Within optPBE-vdW, MnRh2Ga in Fm-3m is found to have a lowest optical phonon at the zone centre (negative if imaginary) of 176.2 cm⁻¹.

Measurements on Co2MnGe (Fm-3m) at ambient pressure find a saturation moment per atom of 1.33 μB (bulk). full-Heusler Co2MnGe (at 7.5 GPa) was studied in GGA-PBEsol, where its net moment equals 1.25 μB/atom.

Within GFN1-xTB (tight binding), Be2TeSe in Cmmm is found to have a transverse speed of sound in a polycrystal of 3.312 km/s and an elastic Debye temperature of 401.2 K.

Within PET-OMat-S (machine-learned potential), Sr2Ag3In in Cm is found to have a volume of 27.4 Å³/atom.

GaAlSc2N4 in R3m was studied in PET-OMat-S (machine-learned potential), where its lowest optical phonon at the zone centre (negative if imaginary) equals 102.7 cm⁻¹.

Within HSEsol+SOC, InTlSe2O6F2 in Pm is found to have a hole mass (harmonic mean over directions) of 1.323 m_e and a highest zone-centre vibration of the computed cell of 893.2 cm⁻¹.

MgGe2 in R-3m was studied in SevenNet-0 (machine-learned potential), where its energy of formation equals -0.05 eV/atom.

CrGe in P213 (+1.5% biaxial strain in the (001) plane, other dimensions held) was studied in MACE-MPA-0 (machine-learned potential) (remark: without LO-TO splitting), where its top optical phonon equals 239 cm-1.

Cu2InGaS4 in I-4 (+0.75% uniaxial strain along [110]) was studied in PET-OMAD-S (machine-learned potential) (remark: without LO-TO splitting), where its top optical phonon equals 333 cm-1.

TiSn2Se6 in C2/m (-3% biaxial strain in the (001) plane) was studied in HSE (remark: doubtful), where its theoretical smallest direct gap equals 0.900 eV.

Within SevenNet-l3i5 (machine-learned potential), CuCoMn3Zr in R3m is found to have a shear modulus (Hill average) of 41.61 GPa, a Young's modulus (Hill average) of 114.1 GPa, a highest zone-centre vibration of the computed cell of 321.5 cm⁻¹, an energy of mixing from ZrCo4Cu and ZrMn4Cu in the F-43m structure of 13.74 meV/atom, a Poisson's ratio (Hill average) of 0.371 and a longitudinal speed of sound in a polycrystal of 4.986 km/s.

Experiment gives unstrained SiP (Cmc21) a highest zone-centre phonon of 554 cm⁻¹ (polarised Raman). Within r²SCAN+D3(BJ), SiP in P-3m1 (+1% biaxial strain in the (0001) plane) (remark: without LO-TO splitting) is found to have a top optical phonon of 556 cm-1.

Within r²SCAN, ZrHfB4 in P6/mmm is found to have an energy of formation of -1.07 eV/atom.

Cu2Si in Fm-3m (at the lattice parameters of Cu2Ge) was studied in DFT-LDA (remark: without LO-TO splitting), where its top optical phonon equals 306 cm-1.

Ir2HfMg in Fm-3m was studied in GGA-PBEsol (remark: doubtful), where its phonon-limited resistivity at 300 K equals 8.3 μΩ cm.

MoTaCN in R3m was studied in PET-OMAD-S (machine-learned potential), where its lowest optical phonon at the zone centre (negative if imaginary) equals 156.1 cm⁻¹.

Within HSE, Al2Pd in Fm-3m (+1.2% (001) biaxial strain) is found to have a theoretical band gap of 0.00 eV.

Within r²SCAN, Zn2KCsP2 in P-3m1 is found to have a hole mass (harmonic mean over directions) of 0.223 m_e.

Experiment gives unstrained ScVO4 (I41/amd) a volume of 11.79 Å³/atom (296 K, diffraction). scheelite-type scandium vanadate (-0.75% (001) biaxial strain) was studied in r²SCAN, where its volume equals 10.3 Å³/atom.

SnZnSc2O6 in R3 was studied in PBEsol+U, where its mean electronic relative permittivity equals 4.621, its long-wavelength refractive index (mean over directions) equals 2.150 and its birefringence (extraordinary less ordinary index) equals -0.055.

Ga5InB2P8 in R3m (at the lattice parameters of InGa5B2As8) was studied in r²SCAN (remark: without LO-TO splitting), where its top optical phonon equals 663 cm-1.

PbRhMnTi in F-43m was studied in r²SCAN, where its volume equals 15.4 Å³/atom.

Experiment gives unstrained Ru (P63/mmc) a volume of 13.55 Å³/atom (diffraction). Within PET-OMAD-S (machine-learned potential), Ru (ruthenium metal) (-3% uniaxial strain parallel to [11-20]) is found to have a volume of 13.1 Å³/atom.

Within MACE-MPA-0 (machine-learned potential), CuPtLa2 in Amm2 (remark: without LO-TO splitting) is found to have a top optical phonon of 116 cm-1.

In4NiCuAg6 in Cm was studied in HISS, where its energy of mixing from Ag3CuIn2 and Ag3NiIn2 in the Amm2 structure equals 0.103 meV/atom.

Within r²SCAN, InGa5PBi5 in Pmm2 (remark: metallic, and in good metals electrons carry most of the heat; the lattice part leaves out scattering by electrons, so may be too high) is found to have a lowest optical phonon at the zone centre (negative if imaginary) of 22.96 cm⁻¹, a mean lattice thermal conductivity at 300 K of 3.780 W/(m K) and a mean lattice thermal conductivity at 300 K with a single isotope of each element of 3.794 W/(m K).

TlNa2CsCl4 in P2/m was studied in HSE, where its mean electron mass equals 0.63 m_e.

LaWO4 in Cmmm was studied in r²SCAN (remark: doubtful: a missing or small moment may come from starting with too little spin, or none), where its density of states within about 0.2 eV of the Fermi level equals 0.394 states/eV per atom.

BePbZn2S4 in I-42m was studied in AK13, where its hole mass (harmonic mean over directions) equals 0.668 m_e.

Within r²SCAN, Hg2Cd3Se5 in R3m (+1% (10-10) biaxial strain) (remark: without LO-TO splitting) is found to have a top optical phonon of 190 cm-1.

Within WC, CoRuSc2 in Fm-3m is found to have an energy of formation of -0.47 eV/atom.

Cu2GeSTe2 in Imm2 (-1.5% uniaxial strain parallel to [001]) was studied in GGA-PBEsol, where its volume equals 23.1 Å³/atom.